tetragonal NaMg2InTe4 (103) surface (I-42m, no. 121) by r2SCAN+rVV10 => surface energy σ 0.5 J m-2
monoclinic AlMoO5 (C2/c, no. 15) by r2SCAN+U => B_0 49 GPa
tetragonal Ga2S3 (gallium(III) sulfide) (I-4, no. 82) by r2SCAN => calculated energy gap 2.6 eV [experiment: Ga2S3 (monoclinic, Cc): band gap = 3.05 eV (single crystal, 300 K, thermoreflectance)]
cubic Cu6SnO8 (Fm-3m, no. 225) by r2SCAN+U+rVV10 => enthalpy of formation -1.0 eV/atom
ThPd3 (Pm-3m) by r2SCAN => ΔE vs. competing phases 42 meV/atom, DOS at E_F 0.38 per eV per atom
MgTa2O6 (P42/mnm), O vacancy by r2SCAN, against HSE06's band edges => ionization energy of the deepest defect level, measured from the nearer band edge 0.84 eV
orthorhombic CaNi (Cmcm, no. 63) by r2SCAN => volume per atom 22 A^3/atom
rhombohedral La2IrI2 (R-3m, no. 166) by r2SCAN (remark: with spin-orbit coupling) => ΔE vs. competing phases 140 meV/atom
trigonal Cr18Si5O33(CH3)5(BO3) (P3, no. 143) by r2SCAN+U+rVV10 => calculated density 3.26 g/cm³, ΔE vs. competing phases 46 meV/atom
Co2Rh (I4/mmm) by r2SCAN => enthalpy of formation 0.0 eV/atom
tetragonal ThAl4C4 (110) surface (I4/m, no. 87) by r2SCAN+rVV10 => surface energy σ 2.0 J m-2
Mg5TeSe4 (R3m) by HSE06+D3 => calculated minimum direct energy gap 2.30 eV, calculated E_g^SOC 1.63 eV, calculated density 4.59 g/cm³, ΔE vs. competing phases 29 meV/atom
monoclinic Pb2InTe2Br (P21/m, no. 11) by r2SCAN+rVV10 => rigidity modulus 19 GPa, Young's modulus of elasticity 47 GPa
Cs2TcO3F3 (P3m1) by r2SCAN+rVV10 => calculated energy gap 3.6 eV
cubic BeWO4 (beryllium tungstate) (F-43m, no. 216) by HSEsol => calculated minimum direct energy gap 6.76 eV, calculated E_g^SOC 6.38 eV, calculated density 3.65 g/cm³, ΔE vs. competing phases 45 meV/atom
NiAl3 (C2/m) by r2SCAN => rigidity modulus 71 GPa, Young's modulus of elasticity 177 GPa [experiment: NiAl3 (Pnma): Young's modulus = 143 GPa]
hexagonal Cd3Al7B12 (P-6m2, no. 187) by r2SCAN => weighted surface energy of the Wulff shape 0.59 J m-2, relative area of the most exposed facet family in the Wulff construction 63 %, degree of flatness of the equilibrium particle shape 4.82, elongation of the Wulff shape 1, formation energy at a particle size of 5 nm 0.070 eV/atom
monoclinic Mg9V2O12 (C2/m, no. 12) by r2SCAN => B_0 160 GPa
hexagonal LiPt (P-6m2, no. 187) by PBEsol => volume per atom 13 A^3/atom [experiment: volume = 13.62 Å³/atom (diffraction)]
Ca5Si2O8(O2) (P21/c), (10-3) surface by r2SCAN => surface energy σ 1.0 J m-2
monoclinic Bi2TeF4 (Cm, no. 8) by r2SCAN+D4 => calculated energy gap 1.6 eV
tetragonal ThFe4P2 (211) surface (P42/mnm, no. 136) by r2SCAN => workfunction 3.7 eV
rhombohedral TiTaC2 (R-3m, no. 166) by r2SCAN => B_0 298 GPa
orthorhombic V2MnSi6 (131) surface (C222, no. 21) by r2SCAN => surface energy σ 1.8 J m-2